Computed values

According to r2SCAN meta-GGA, monoclinic ordered ZnHf₀.₅Ti₀.₅N₂ [Pc, #7] has an optical dielectric constant calculated with r2SCAN of 8.74. In the lab, Al0.5Ga0.5N (alloy, P63mc) shows an electronic permittivity of 4.4 (film, in the basal plane, infrared ellipsometry). According to r2SCAN meta-GGA, GaAlN2 [Pmn21] has an optical dielectric constant calculated with r2SCAN of 4.79. At the r2SCAN meta-GGA level, ZrSn3O8 [Pmn21] shows an optical dielectric constant calculated with r2SCAN of 4.24. At the r2SCAN meta-GGA level, tetragonal ScSbO₄ [I4₁md, #109] shows an optical dielectric constant calculated with r2SCAN of 4.24.